First-principles data

BeZn₃Te₄ (R3m), +2.25% shear strain between [1-100] and [0001] / GGA-PBEsol (remark: without LO-TO splitting) / highest optical phonon frequency at Γ 467 cm⁻¹
rhombohedral BaTiO3 (R3m) / r²SCAN (remark: without LO-TO splitting) / highest optical phonon frequency at Γ 525 cm⁻¹ [observed: highest zone-centre phonon = 522 cm⁻¹ (single crystal, Raman scattering)]